Computed values

crystal; symmetry; system; method; remark; calculated E_g [eV]; expt.
Si2O3Br2; C2; -; r²SCAN; -; 5.18; -
BaSiP2O8; C2/m, monoclinic; -; HSE; -; 7.40; -
A-site-ordered quadruple perovskite Ti4Hg3PbO12; Im-3, cubic; -; DD-r²SCANH with spin-orbit coupling; -; 2.91; band gap = 2.12 eV (cubic A-site-ordered quadruple perovskite, powder, UV-Vis-NIR absorption)
Tc6Cu3LiTe3S8; R-3c, rhombohedral; -; an optimally tuned hybrid with spin-orbit coupling; -; 1.43; -
Na2GeS3; P21/c, monoclinic; -; evGW0; -; 4.72; -
BiPb2TlAsF5; P3m1, trigonal; -; HSE; -; 1.29; -
VCuAgCsTe4; Pna21, orthorhombic; -; r²SCAN+rVV10; -; 0.71; -
protoenstatite (MgSiO3); -; -; HSE; -; 6.63; MgSiO3 (enstatite, Pbca): band gap = 8.8 eV (300 K, normal-incidence specular reflectance)
NbMo2Ga; F-43m; no spin; r²SCAN; -; 0.00; -
ordered Hf0.5Ti0.5O2; Pbcn, orthorhombic; -; HSE; -; 4.02; Hf0.5Ti0.5O2 (orthorhombic, Pbcn): optical gap = 3.42 eV (film, as deposited, indirect allowed transition, XPS Hf:Ti 0.48:0.52, optical absorption)
BiSmTe; P4/nmm, tetragonal; -; r²SCAN; 4f levels left out; 0.00; -
Ni3MgO7; R-3c, rhombohedral; -; HSE; -; 2.69; -
Sc15ZnN16; Im-3m, cubic; -; r²SCAN; -; 0.00; -
Ge3O3N2; Cmc21; -; r²SCAN; -; 3.26; -
SbBrF2; P21; -; HSE; -; 5.12; -
NiNa2O2; I4/mmm, tetragonal; -; r²SCAN+U; -; 2.13; -